formula	symmetry	case	functional	remark	result	measured
trigonal C$_2$NbSi	#156	-	PBEsol	-	density of states within about 0.4 eV of the Fermi level 0.221 states/eV per atom	-
tetragonal CuW	#123	-	SevenNet-l3i5 (machine-learned potential)	-	formation energy 0.45 eV/atom	-
orthorhombic CLi	#71	+2.4% biaxial strain in the (001) plane	PBEsol	without LO-TO splitting	highest zone-center phonon frequency 1869 cm-1	unstrained CLi (Immm): highest zone-centre phonon = 1872 cm⁻¹ (powder, Raman at room temperature)
cubic AlLi$_3$SrTe$_4$	#215	+2% biaxial strain in the (001) plane	r2SCAN	-	mean electron effective mass 0.33 m_e	-
monoclinic AsMn$_2$O$_8$P	#7	-	r2SCAN	-	net magnetic moment 0.67 μB/atom	-
orthorhombic Bi$_4$CdCuGa$_4$	#21	at 4.5 GPa	PBEsol	-	lattice constant a 6.426 Å; lattice constant b 11.84 Å; lattice constant c 6.001 Å; density 9.389 g/cm³; mean distance to the nearest neighbour 2.707 Å; mean distance from the Cu site to its 8 nearest neighbours 2.720 Å	-
tetragonal cadmium indium selenide (CdIn$_2$Se$_4$)	#121	-	PBE	-	formation energy -0.59 eV/atom	-
PdNi7Ge4Si4	Pm	+2.25% biaxial strain in the (001) plane	MACE-MPA-0 (machine-learned potential)	-	volume 13.5 Å³/atom	-
orthorhombic ordered Si$_{0.125}$Ge$_{0.875}$	#25	+2.25% shear strain between [100] and [010]	LDA	without LO-TO splitting	highest zone-center phonon frequency 397 cm-1	-
trigonal AlAs$_3$GaIn	#156	-4.5% biaxial strain in the (0001) plane	MACE-MPA-0 (machine-learned potential)	-	energy relative to the unstrained cell 46.26 meV/atom; mean in-plane stress, positive in tension -6.823 GPa	-
tetragonal NbO$_6$Sr$_2$Zr	#123	-	PBEsol	-	volume 13.5 Å³/atom	-
tetragonal silver indium telluride (AgInTe$_2$)	#115	-	PBEsol	-	shear modulus (Hill average) 14.03 GPa; Young's modulus (Hill average) 38.10 GPa; energy relative to the I-42d structure 7.98 meV/atom; Poisson's ratio (Hill average) 0.358; longitudinal speed of sound in a polycrystal 3.250 km/s; transverse speed of sound in a polycrystal 1.527 km/s	AgInTe2 (diamond-like, I-42d): longitudinal speed of sound = 3.159 km/s (ceramic, ultrasonic resonance interference), transverse speed of sound = 1.516 km/s (ceramic, ultrasonic resonance interference)